{"formula": "D022 TiAl3", "sg": "I4/mmm", "expt.": "bulk modulus 97 GPa (ultrasonic pulse echo)", "xc": "DFT-PBE", "bulk modulus B [GPa]": 106}